DFT results

Compound, Symmetry, System, expt., Method, Remark, Result
Nb3Ni, "Pm-3n, #223", -, -, HSE06 hybrid DFT, -, enthalpy of formation -0.03 eV/atom
Au3In3Sn2, "Pmm2, #25", -, -, PET-MAD-S 1.6 (machine-learned potential), without LO-TO splitting, maximum zone-center phonon frequency (no LO-TO splitting) 111 cm-1
BeCdZn2S4, "R3m, #160", "neutral Cd-on-Zn antisite defect (site 2 of 2), 32-atom supercell, elemental reference states", -, optPBE-vdW, doubtful: it includes the strain energy of another functional's geometry, formation energy E_f 0.85 eV
CdZn5S5Se, "Cm, #8", "neutral S-site vacancy (site 1 of 5), 36-atom supercell, elemental reference states", -, optB88-vdW, doubtful: it includes the strain energy of another functional's geometry, formation energy E_f 2.79 eV
V7W6, "R-3m, #166", -, -, DFT (PBEsol), -, D(E) averaged from about 0.4 eV below to about 0.4 eV above EF 0.867 states/eV per atom; Voigt–Reuss–Hill shear modulus 96.98 GPa; Hill Young's modulus EH 258.9 GPa; c11 393.9 GPa; c12 197.2 GPa; c13 187.8 GPa
ZrNiCuSi2, I-4m2, "(100) surface, 5.6 Å film", -, DFT-LDA, -, computed band gap Eg 0.00 eV
ZrTiSn2Se8, "P3m1, #156", "neutral Sn-site vacancy (site 2 of 2), 48-atom simulation cell", -, SCAN0, "doubtful: the moment doesn't fit the electron count, so bands are partly filled on this k-mesh", computed ε(lowest unoccupied) − ε(highest occupied) 0.000 eV; total spin moment per cell 1.47 μB; maximum spin magnetic moment on a single atom 0.299 μB
ZrCu9In2, "R-3m, #166", "neutral In-on-Cu antisite defect (site 3 of 3), 36-atom simulation cell", -, WC, -, D(E) averaged from about 0.4 eV below to about 0.4 eV above EF 0.407 states/eV per atom
RuRhPt6, P4/mmm, "neutral C interstitial, 32-atom cell", -, HSE06 hybrid DFT, -, D(E) averaged from about 0.4 eV below to about 0.4 eV above EF 0.973 states/eV per atom
Na2Li2SrP2, R-3m, "(11-20) surface, 8.8 Å film", -, HSE06 hybrid DFT, -, ionization energy 3.81 eV
(1 1 0)-oriented zinc-blende AlAs surface, "F-43m, #216", 4.0 Å thick, -, r2SCAN meta-GGA, -, average distance from each atom to its closest neighbor 2.383 Å; slab thickness between the outermost nuclei 2.428 Å; minimum distance between any two atoms 2.383 Å
MgAu5Al, "P4/mmm, #123", "In-for-Au substitution (12-fold site), 1 in every 20 substituted", -, HSE06 hybrid DFT, -, substitution energy 0.17 eV
(11-20)-oriented Nb4SnC2S surface, "P-6m2, #187", 6.5 Å thick, -, r2SCAN+SOC, doubtful, D(E) averaged from about 0.2 eV below to about 0.2 eV above EF 0.596 states/eV per atom
K3RbGe2I8, "Amm2, #38", -, -, PET-MAD-S 1.6+D3(BJ) (machine-learned potential), -, cell volume per atom 42.5 Å3/atom
(0 1 0)-oriented Ba5SnS6 surface, "C2/m, #12", 19.9 Å thick, -, r2SCAN+SOC, doubtful: it includes the strain energy of another functional's geometry, specific surface energy 0.62 J m⁻²
In5P4As, I-4, "(100) surface, 18.7 Å film", -, PET-OMat-S (machine-learned potential), -, specific surface energy 0.73 J m⁻²
(1 1 0)-oriented Pb5STe4 surface, "C2/m, #12", 8.5 Å thick, -, r2SCAN meta-GGA, -, electron affinity χ 3.60 eV
(1 0 0)-oriented CaCuAl surface, "I4/mmm, #139", 6.5 Å thick, -, HSE06 hybrid DFT, doubtful, D(E) averaged from about 0.2 eV below to about 0.2 eV above EF 0.259 states/eV per atom
ScGaO3, R3, "neutral Sc interstitial, 40-atom cell", -, r2SCAN meta-GGA, -, largest displacement of a host atom 1.048 Å
ThSi2-type YSi2, -, -, -, PBEsol+SOC, -, D(E) averaged from about 0.4 eV below to about 0.4 eV above EF 0.429 states/eV per atom
(10-10)-oriented LuRe2 surface, "P63/mmc, #194", 13.8 Å thick, -, HSE06 hybrid DFT, -, work function Φ 3.35 eV
ZnHg3V4O14, C2, -, -, r2SCAN meta-GGA, -, enthalpy of formation -1.89 eV/atom
La2Au2Cu3Pt, Cm, -, -, PET-MAD-S 1.6 (machine-learned potential), -, aggregate shear-wave velocity VS 1.507 km/s; Debye temperature (elastic) 187.3 K
(1 1 0)-oriented CaNiGa2 surface, "Cmcm, #63", 3.7 Å thick, -, SG4, -, work function Φ 3.18 eV
ZnV2O4, "I41/amd, #141", -, "a = 5.953, c = 8.374 Å (1.8 K, neutron powder diffraction)", DFT (PBEsol), -, unit-cell parameter a 5.839 Å; c 8.380 Å
Zr3PtPd2Zn3, "P-62m, #189", -, -, r2SCAN meta-GGA, -, unit-cell parameter a 7.155 Å; c 3.522 Å; crystal density 9.334 g/cm^3; average distance from each atom to its closest neighbor 2.685 Å; minimum distance between any two atoms 2.606 Å
Mo4SSe6Te, "P3m1, #156", "neutral Se interstitial, 48-atom supercell, elemental reference states", -, SCAN, doubtful: it includes the strain energy of another functional's geometry, formation energy E_f 2.40 eV
(1 0 0)-oriented Tl2HgGeTe4 surface, "I-42m, #121", 8.3 Å thick, -, AM05, -, ionization energy 5.02 eV
NbCr4Ga, "F-43m, #216", "Si-for-Ga substitution, 1 in every 4 substituted", -, r2SCAN meta-GGA, -, D(E) averaged from about 0.4 eV below to about 0.4 eV above EF 0.551 states/eV per atom
(1 1 0)-oriented MnFeNi2 surface, "Pmmm, #47", 6.0 Å thick, -, DFT (PBEsol), not the ground state, work function Φ 4.84 eV
Cu2PS4, "I-42m, #121", "Se-for-P substitution, 1 in every 8 substituted", -, r2SCAN meta-GGA, -, unit-cell parameter a 5.432 Å; c 9.232 Å; mean distance between the dopant and its 4 nearest neighbours 2.243 Å; lattice volume change on a per-atom basis 0.227 %
Mg4IrPtIn2, P-6m2, "(11-20) surface, 4.6 Å film", -, DFT (PBEsol), doubtful, D(E) averaged from about 0.2 eV below to about 0.2 eV above EF 0.442 states/eV per atom